orthorhombic chromium monoboride by DFT (r2SCAN) => bulk modulus K 285 GPa [observed: bulk modulus = 269 GPa (powder, X-ray diffraction under hydrostatic compression)]
tetragonal Au1 Ba1 Sn3 (I4mm) by DFT (r2SCAN) => bulk modulus K 56 GPa
tetragonal As4 Be2 Ge1 Sn1 (I-4) by DFT (r2SCAN) => bulk modulus K 72 GPa
TiTaN (Pmn21) by DFT-PBEsol => bulk modulus K 251 GPa
cubic Au4 Ca1 Sn12 (Im-3) by DFT (r2SCAN) => bulk modulus K 69 GPa
tetragonal B2 Co2 Na1 (I4/mmm) by DFT (r2SCAN) => bulk modulus K 69 GPa
Fe3NiSi (P213) by DFT (r2SCAN) => bulk modulus K 186 GPa
hexagonal Cd1 Hf4 N3 (P63/mmc) by DFT (r2SCAN) => bulk modulus K 190 GPa